Calculated properties

Task: estimate the DFT (PBEsol) result for Cs2MoI3Br3 (space group P-3m1) (superlattice, 2/2 stacking).
Answer: net magnetic moment μ 0.2 μ_B/atom

Task: estimate the r2SCAN-L result for Ir3Ge2 (space group P-3m1).
Answer: N(E) within ~0.4 eV of E_F 0.253 states/eV per atom

Q: What does AM05 give for SrCaAg2AsP (space group P-3m1) (superlattice, 2/2 stacking)?
A: The enthalpy of formation is -0.8 eV atom⁻¹.

Q: What does MACE-MPA-0 (machine-learned potential) give for Sr6Sn2O (space group P-3m1)?
A: The G_VRH is 18.88 GPa, the E_VRH is 46.64 GPa, the c11 is 66.09 GPa, the c12 is 18.76 GPa, the c13 is 10.41 GPa and the c33 is 55.20 GPa.

Q: What does rVV10 give for an ultrathin sheet of SnAt2 (bilayer, parallel stacking, At over At)?
A: The electron affinity is 4.1 eV.

Q: What does rev-vdW-DF2 give for LuScH2Br4 (space group P-6m2) (superlattice, 1/1 stacking)?
A: The hole conductivity effective mass (directional harmonic mean) is 1.389 m0.

Task: estimate the LAK result for Cd2Ti4SiC (space group P2/m) (superlattice, 1/1 stacking).
Answer: N(E) within ~0.4 eV of E_F 0.551 states/eV per atom

Task: estimate the hybrid DFT (HSE06) result for BaSrAu2Si2 (space group P-6m2) (superlattice, 1/1 stacking).
Answer: N(E) within ~0.4 eV of E_F 0.476 states/eV per atom

Q: What does hybrid DFT (HSE06) give for SnGeSi6 (space group I-4) (superlattice, 3/3 stacking)?
A: The mean atomic volume is 22 Å³/atom.

Task: estimate the HLE17 result for CsTbS2 (space group R-3m).
Answer: net magnetic moment μ 1.5 μ_B/atom

Q: What does DFT (PBEsol) give for MgZrO3 (space group R3c)?
A: The computed E_g is 4.7 eV.

Q: What does DFT (PBEsol) give for UCo2Pt2Sn (space group Imm2) (superlattice, 1/1 stacking) (remark: doubtful)?
A: The mean Pt–neighbor distance (6 nearest neighbors) is 2.571 Å.

Task: estimate the hybrid DFT (HSE06) result for Rb2AlGaS4 (space group Pm) (superlattice, 2/2 stacking).
Answer: density ρ 2.513 g/cm³, average nearest-neighbor distance ⟨d_NN⟩ 2.535 Å, lattice constant a 7.152 Å, lattice constant b 11.77 Å, c-axis lattice parameter 7.170 Å and cell angle beta (conventional cell) 119.9 deg

Q: What does MACE-MPA-0 (machine-learned potential) give for TaMoC2 (space group P-6m2) (superlattice, 1/1 stacking)?
A: The G_VRH is 112.9 GPa, the E_VRH is 306.9 GPa, the c11 is 539.5 GPa, the c12 is 235.5 GPa, the c13 is 260.6 GPa and the c33 is 686.9 GPa.

Q: What does DFT (r2SCAN) give for Sr3Ca3Sn2O (space group P3m1) (superlattice, 1/1 stacking)?
A: The mean atomic volume is 29 Å³/atom.

Task: estimate the DFT-LDA result for MgTe (space group Fm-3m).
Answer: energy at which optical absorption first reaches 10 per micrometre 2.487 eV, R(589 nm) 33.20 %, n(589 nm) 3.719, extinction coefficient at 589 nm 0.003, n(193 nm) 1.187 and extinction coefficient at 193 nm 2.764

Task: estimate the SG4 result for In2SeS (space group P4/nmm) (superlattice, 2/2 stacking).
Answer: N(E) within ~0.4 eV of E_F 0.441 states/eV per atom

Q: What does PET-OMat-S (machine-learned potential) give for YCu2Ni2In (space group Imm2) (superlattice, 1/1 stacking)?
A: The G_VRH is 45.69 GPa, the E_VRH is 120.7 GPa, the highest Gamma-point phonon wavenumber of the calculated cell is 275.5 1/cm, the ν_VRH is 0.322, the longitudinal wave velocity of the polycrystalline aggregate is 4.601 km s⁻¹ and the aggregate shear-wave velocity V_S is 2.360 km s⁻¹.

Q: What does DFT (r2SCAN) give for Ag2AsPSe2 (space group Pmn21) (2 + 2 superlattice)?
A: The mean As–neighbor distance (4 nearest neighbors) is 2.489 Å.

Task: estimate the DFT (r2SCAN) result for Cu3Ir (space group P63/mmc).
Answer: N(E) within ~0.4 eV of E_F 0.855 states/eV per atom

Q: What does DFT (r2SCAN) give for MnFePt2Ni4 (space group P-4m2) (1 + 1 superlattice)?
A: The net magnetic moment μ is 1.3 μ_B/atom.

Q: What does DFT (r2SCAN) give for Hf4V (space group C2/m)?
A: The density ρ is 12.12 g/cm³, the average nearest-neighbor distance ⟨d_NN⟩ is 2.803 Å, the lattice constant a is 14.12 Å, the lattice constant b is 4.848 Å, the c-axis lattice parameter is 3.136 Å and the cell angle beta (conventional cell) is 102.5 deg.

Task: estimate the hybrid DFT (HSE06) result for lautite (CuAsS) (remark: doubtful).
Answer: computed E_g 0.6 eV

Q: What does DFT (PBEsol) give for hcp Ni (space group P63/mmc)?
A: The N(E) within ~0.4 eV of E_F is 1.650 states/eV per atom, the spin polarization P close to the Fermi level is -70.58 % and the largest atomic spin magnetic moment is 0.644 Bohr magnetons.
Experimentally, Ni (Fm-3m) has an ordered moment of 0.62 μB (for Ni, neutron scattering).

Task: estimate the MS-PBEl result for MgFePd2 (space group Pmmm) (remark: not the ground state; doubtful: it includes the strain energy of another functional's geometry).
Answer: enthalpy of formation -0.4 eV atom⁻¹

Q: What does hybrid DFT (HSE06) give for Sr2LiAgIn4Sn2 (space group Aem2) (2 + 2 superlattice)?
A: The enthalpy of formation is -0.4 eV atom⁻¹.

Q: What does PET-OMat-S (machine-learned potential) give for Gd2Ir3Rh3C2 (space group R-3m) (superlattice, 2/2 stacking)?
A: The enthalpy of formation is -0.4 eV atom⁻¹.

Q: What does hybrid DFT (HSE06) give for InGa3P2As2 (space group P-4m2)?
A: The computed E_g is 1.5 eV.

Task: estimate the LAK result for NiAs-type AlAs (space group P63/mmc).
Answer: mean atomic volume 18 Å³/atom
Experiment gives AlAs (F-43m) a volume of 22.67 Å³/atom (diffraction).

Q: What does rVV10 give for ZrNb2Cd (space group P42/mmc) (remark: doubtful: it includes the strain energy of another functional's geometry)?
A: The enthalpy of formation is 0.2 eV atom⁻¹.

Q: What does DFT (PBEsol) give for RuRhCo (space group Pmm2)?
A: The mean atomic volume is 12 Å³/atom.

Q: What does DFT (PBEsol) give for Zr4Ta2BiSb (space group P4/mmm) (superlattice, 2/2 stacking)?
A: The mean atomic volume is 21 Å³/atom.